## tetragonal scheelite lutetium orthoniobate
PBE results
computed lowest direct bandgap: 3.80 eV

## tungsten(IV) selenide (WSe2) [R3m]
PBE results
atomic volume: 24.6 A^3/atom
lab value: WSe2 (P63/mmc): volume = 20.15 Å³/atom (diffraction)

## Be7Se2I10 [C222]
r²SCAN results
density: 4.61 g/cm^3
energy above the convex hull of competing phases: 53 meV per atom
cohesion energy: 3.00 eV/atom

## Pb2SbTe2 [R-3m], spin polarization neglected
r2SCAN+rVV10 results
formation energy: -0.34 eV/atom

## CrMoH2Cl4 [P4/m]
r2SCAN+U results
density: 3.17 g/cm^3
energy above the convex hull of competing phases: 231 meV per atom

## Mn5O8(OH)2 [Cm]
r2SCAN+U results
magnetization M: 0.18 μ_B/atom

## (S4)(AsF6)2 [C2/m]
r²SCAN results
density: 2.85 g/cm^3
energy above the convex hull of competing phases: 14 meV per atom
cohesion energy: 3.32 eV/atom

## Ca4Co3H12 (calcium cobalt hydride) [Im-3m]
r²SCAN results
magnetization M: 0.05 μ_B/atom